Computed values

We ran HSE06 on yttrium arsenide (YAs) in F-43m, No. 216 and found that its calculated E_gap is 2.28 eV.

We ran r2SCAN+rVV10 on ZrVCrAl in F-43m and found that its heat of formation is -0.32 eV per atom.

We ran HSE06 on Ruddlesden-Popper Ba2PbO4 in I4/mmm and found that its calculated E_gap is 2.47 eV. In experiments on it, the band gap is 1.7 eV (tetragonal, powder).

When Fe2TcGa in Fm-3m, No. 225 is calculated with r2SCAN, the calculated E_gap is 0.00 eV.

When YMgNi2Ga2 in P6/mmm is calculated with r2SCAN, the average volume per atom is 16.4 Å³/atom.

We ran r2SCAN+U+rVV10 on chromium(II) fluoride (CrF2) in I4_1/a, No. 88 and found that its max. atomic moment is 3.05 μB, its magnetization is 0.00 T and its lowest energy among non-FM spin configurations, referenced to FM is -6 meV per magnetic atom. In experiments on CrF2 (P21/c), the ordered moment is 3.96 μB (for Cr, 4.2 K).

When Ba3MnFe2O9 in P-6m2 is calculated with r2SCAN, the average volume per atom is 12.6 Å³/atom.

When Ca2AlCl7 in C2, No. 5 is calculated with HSE06, the calculated E_gap is 6.21 eV.

We ran PBEsol on dicobalt nitride (Co2N) in Pnnm, No. 58 and found that its heat of formation is -0.06 eV per atom.

When calcium carbonate (CaCO3) in R32, No. 155 is calculated with PBEsol, harmonic, the minimum PBEsol ω_opt at Γ (< 0 if imaginary) is 97 cm-1, the highest Γ-point phonon frequency without LO-TO splitting (PBEsol) is 1398 cm-1, the PBEsol frequency of the softest cell-doubling mode (negative values denote imaginary modes) is -15 cm-1, the largest imaginary phonon frequency from PBEsol (shown as negative, 0 if none) is -31 cm-1 and the highest phonon frequency calculated with PBEsol is 1539 cm-1. Experiment gives CaCO3 (Pnma) a highest zone-centre phonon of 1575 cm⁻¹ (298 K, Raman spectroscopy).

We ran PBEsol on TiFeH4 in P4/mmm, No. 123 and found that its heat of formation is -0.31 eV per atom.

When cobalt oxyfluoride (CoOF) in P4_2/m, No. 84 is calculated with r2SCAN+U, the net magnetic moment μ is 0.00 μ_B/atom.

We ran r2SCAN on Mn6NiZnC2 in Fm-3m, No. 225 and found that its calculated density is 6.56 g/cm3, its signed distance to the hull of all other phases (positive above) is 65 meV atom⁻¹, its crystal binding energy relative to isolated atoms is 4.15 eV per atom and its N(E_F) is 0.50 per eV per atom.

We ran r2SCAN on Ag2MnGaTe4 in Pmn2_1, No. 31 and found that its calculated density is 5.73 g/cm3, its crystal binding energy relative to isolated atoms is 2.91 eV per atom and its N(E_F) is 0.321 per eV per atom.

When Fe2Ga5 in P4/mbm, No. 127 is calculated with r2SCAN, the heat of formation is -0.04 eV per atom.

When Cs3PtI in R-3, No. 148 is calculated with PBE, the net magnetic moment μ is 0.00 μ_B/atom.

When K8Fe3S8 in C2, No. 5 is calculated with r2SCAN, the heat of formation is -1.17 eV per atom.

When YWB2 in Pnma, No. 62 is calculated with PBE, the calculated density is 9.25 g/cm3, the signed distance to the hull of all other phases (positive above) is 50 meV atom⁻¹, the crystal binding energy relative to isolated atoms is 6.69 eV per atom and the N(E_F) is 0.46 per eV per atom.

When lithium strontium germanate (Li2SrGeO4) in I-42m, No. 121 is calculated with r2SCAN, the net magnetic moment μ is 0.00 μ_B/atom.

When molybdenum monoboride (MoB) in Pnma, No. 62 is calculated with r2SCAN, the heat of formation is -0.48 eV per atom. As measured, MoB (I41/amd) has a formation enthalpy of -104 kJ/mol (at 298 K).

We ran r2SCAN on cadmium sulfate (CdSO4) in I4_1/amd, No. 141 and found that its calculated E_gap is 4.20 eV.

We ran r2SCAN on Tl(PF6)Ar2 in Fm-3m, No. 225 and found that its calculated density is 3.84 g/cm3, its signed distance to the hull of all other phases (positive above) is 28 meV atom⁻¹ and its crystal binding energy relative to isolated atoms is 3.22 eV per atom.

We ran r2SCAN+U on Li2CrVO4 in P2/m, No. 10 and found that its calculated E_gap is 1.06 eV.

When NaMnGe in P6_3/mmc, No. 194 is calculated with r2SCAN, the calculated density is 4.54 g/cm3, the crystal binding energy relative to isolated atoms is 2.80 eV per atom and the N(E_F) is 0.184 per eV per atom.